Calculated properties

VNbCB (R3m), ε_[0001] = +2%, uniaxial by PW91 → density of states within about 0.2 eV of the Fermi energy 0.498 states/eV per atom, average electron speed at the Fermi level 3.534 10⁵ m/s, E(ε) − E(0) 4.116 meV/atom, uniaxial stress (tension positive) 6.420 GPa
rock-salt CrN (Fm-3m) by PBEsol (remark: not the ground state) → density of states within about 0.2 eV of the Fermi energy 1.169 states/eV per atom, average electron speed at the Fermi level 2.487 10⁵ m/s, max. atomic spin moment ms 1.849 μ_B [measured: ordered moment = 2.4 μB (for Cr, in the orthorhombic phase below the Néel point, by neutron diffraction)]
FeCo2Ni4Zn (Pmm2) by vdW-DF2 → density of states within about 0.2 eV of the Fermi energy 0.808 states/eV per atom, degree of spin polarisation around EF -57.37 %, max. atomic spin moment ms 2.649 μ_B
Cd2Pb (P63/mmc), at 6 GPa by r2SCAN → density of states within about 0.2 eV of the Fermi energy 0.396 states/eV per atom
SbAs7 (Pm), +1% biaxial strain in the (100) plane by PBE+D3 (remark: doubtful) → density of states within about 0.2 eV of the Fermi energy 0.095 states/eV per atom
WMo2N3 (P-6m2) by PBE → density of states within about 0.2 eV of the Fermi energy 0.545 states/eV per atom
zinc-blende iron mononitride (F-43m), at p = 12 GPa by PBE (remark: doubtful) → density of states within about 0.2 eV of the Fermi energy 0.636 states/eV per atom, average electron speed at the Fermi level 3.709 10⁵ m/s
CrSe2, sheet, +4% uniaxial strain in its plane, at right angles to a shortest lattice vector, other dimensions held by PBE → density of states within about 0.2 eV of the Fermi energy 0.763 states/eV per atom, degree of spin polarisation around EF 83.40 %, max. atomic spin moment ms 2.393 μ_B, E(ε) − E(0) 8.951 meV/atom, σ2D (uniaxial, tensile positive) 1.962 N/m
In2CO (R-3m) by revTPSS → density of states within about 0.2 eV of the Fermi energy 0.193 states/eV per atom, average electron speed at the Fermi level 4.921 10⁵ m/s
TaNbCo6 (P-6m2), +3.6% uniaxial strain along [1-100], other dimensions held by PBEsol → density of states within about 0.2 eV of the Fermi energy 1.027 states/eV per atom, uniaxial stress (tension positive) 13.98 GPa
ordered InAs0.5P0.5 (P-4m2) by r2SCAN → density of states within about 0.2 eV of the Fermi energy 0.374 states/eV per atom, average electron speed at the Fermi level 10.00 10⁵ m/s
RePd9 (P-6m2) by LDA → density of states within about 0.2 eV of the Fermi energy 1.753 states/eV per atom